Calculated properties

Hf2CrN3 in Immm, (001) surface, 9.2 Å film by DFT-PBEsol => surface energy 2.95 J/m2
wolframite InTaO4, tantalum-site platinum, substituted fraction x = 1/4 by PET-OMat-S (machine-learned potential) => substitution energy 9.50 eV
Ni3Ga7 in #229, neutral gallium vacancy (7-fold site), supercell size: 40 atoms, chemical potential limit: Ga-rich by DFT-r2SCAN => formation energy 1.86 eV
WSnS2Se2 in Cm, sheet, 1 layer by rVV10 => density of states within about 0.2 eV of the Fermi level 0.326 states/eV per atom
Co2CuAl2 in #166, cobalt-site gallium, substituted fraction x = 1/14 by SOGGA (remark: doubtful: it includes the strain energy of another functional's geometry) => substitution energy -0.73 eV
LaPd2F8 in #12, palladium-site silver, substituted fraction x = 1/6 by DFT-PBEsol (remark: doubtful: a missing or small moment may come from starting with too little spin, or none) => density of states within about 0.4 eV of the Fermi level 0.274 states/eV per atom
CsBe2I5 in #5, iodine-site tellurium (site 1 of 3), substituted fraction x = 1/20 by WC => net spin moment of the cell 1 μB, largest spin moment on one atom 0.319 μB
Bi3SbTe2 (010) in #15, t_film = 7.0 Å by SevenNet-0 (machine-learned potential) => surface energy 0.21 J/m2
Ti3NbC2N2 in Pm, Sb substituting for Nb (next to 4 C and 2 N), 1 in 4 by SCAN+rVV10 => density of states within about 0.4 eV of the Fermi level 0.355 states/eV per atom
MgHfN2 in #166 by DFT-r2SCAN => theoretical smallest direct gap 2.825 eV
Pt3In2 in #194, platinum-site beryllium, substituted fraction x = 1/24 by HISS => density of states within about 0.4 eV of the Fermi level 0.181 states/eV per atom
ScZrN2 (11-20) in #166, t_film = 11.2 Å by DFT-r2SCAN (remark: doubtful) => density of states within about 0.2 eV of the Fermi level 0.318 states/eV per atom
monazite-type CaSeO4, neutral lithium in an interstitial position, 24-atom supercell by DFT-PBEsol => theoretical widest gap near the Fermi level 1.329 eV, theoretical gap between filled and empty levels 0.637 eV
alpha-PbO2-type MgF2 (010), t_film = 8.3 Å by GW (G0W0 from PBEsol) (remark: doubtful) => theoretical band gap 11.26 eV; vs experiment: bulk MgF2 (P42/mnm): band gap 12.4 eV (reflectance)
GaAlPAs in #25 by DFT-r2SCAN => lattice constant a 3.936 Å, lattice constant b 3.936 Å, lattice constant c 5.563 Å
BaPd3Ga2 in #191, neutral barium vacancy, 36-atom supercell, elemental reference states by rev-vdW-DF2 (remark: doubtful: it includes the strain energy of another functional's geometry) => formation energy 2.23 eV
wurtzite BP in #186, boron-site manganese, substituted fraction x = 1/36 by DFT-PBEsol => substitution energy 3.54 eV
Cu3Nb2O8 in #2, copper-site tantalum (site 1 of 2), substituted fraction x = 1/6 by DFT-HSE06 (remark: not the ground state; doubtful) => theoretical widest gap near the Fermi level 0.669 eV; vs experiment: Cu3Nb2O8 (P-1): band gap 2.5 eV (film, 145 nm, 295 K, UV-vis absorption edge)
Y3ZnGa2 (10-10) in #164, t_film = 12.9 Å by DFT-PBEsol => work function 3.36 eV
HfTiGa4Al6 in I-42m by rev-vdW-DF2 => density of states within about 0.4 eV of the Fermi level 0.415 states/eV per atom
BaPdP in #194 by r2SCAN+SOC => formation energy -1.08 eV/atom
AgF2 (010) in #60, t_film = 15.9 Å by PET-MAD-S 1.6 (machine-learned potential) => surface energy 0.93 J/m2
delta-Pd2Al3 in #164, aluminum-site lead (11-fold site), substituted fraction x = 1/27 by DFT-HSE06 => density of states within about 0.4 eV of the Fermi level 0.207 states/eV per atom
Ti2Ru4PtAl3 (11-20) in #160, t_film = 6.4 Å by DFT-HSE06 => theoretical band gap 0.00 eV